DFT results

| Formula | Space group | Functional | Remark | Result | experiment |
|---|---|---|---|---|---|
| tetragonal Ta₂PtCu | #123 | EAM (force field) | doubtful: it relaxed to a cell whose proportions differ from the given one's by over 8% | C44 65.12 GPa; Voigt-Reuss-Hill Poisson ratio ν_VRH 0.393 | - |
| trigonal In₃GaSe₃S | #156 | PET-OMAD-S+D3(BJ) (machine-learned potential) | - | C44 11.66 GPa; Voigt-Reuss-Hill Poisson ratio ν_VRH 0.287 | - |
| alpha-Zr | P63/mmc | ADP (force field) | - | C44 8.52 GPa; Voigt-Reuss-Hill Poisson ratio ν_VRH 0.435; aggregate compressional wave velocity VP 4.229 km/s; polycrystalline transverse sound velocity 1.436 km/s; elastic-constant Debye temperature TD 170.6 K | C44 32 GPa (hcp, single crystal, 298 K), Poisson's ratio 0.35 (α (hcp), 298 K), longitudinal speed of sound 4.65 km/s (polycrystal, 293 K), transverse speed of sound 2.361 km/s (polycrystal, ultrasonic interferometry), Debye temperature 288 K (hexagonal, mean characteristic temperature) |
| rhombohedral CsTe₂O₆ | #166 | MACE-MPA-0 (machine-learned potential) | doubtful | C44 47.82 GPa; Voigt-Reuss-Hill Poisson ratio ν_VRH 0.313; aggregate compressional wave velocity VP 5.566 km/s; polycrystalline transverse sound velocity 2.906 km/s; elastic-constant Debye temperature TD 381.2 K | - |
| hexagonal Rb₂ThF₆ | #189 | SevenNet-0 (machine-learned potential) | - | C44 12.86 GPa; Voigt-Reuss-Hill Poisson ratio ν_VRH 0.318; aggregate compressional wave velocity VP 3.491 km/s; polycrystalline transverse sound velocity 1.803 km/s; elastic-constant Debye temperature TD 228.8 K | - |
| trigonal BaSrHgAs₂ | #156 | PET-MAD-S 1.6 (machine-learned potential) | - | C44 22.66 GPa | - |
| trigonal Zn₂PBr | #156 | LDA | - | C44 7.55 GPa; Voigt-Reuss-Hill Poisson ratio ν_VRH 0.348; aggregate compressional wave velocity VP 3.872 km/s; polycrystalline transverse sound velocity 1.869 km/s; elastic-constant Debye temperature TD 222.3 K | - |
| Al2NP | P3m1 | SevenNet-l3i5 (machine-learned potential) | - | C44 31.34 GPa | - |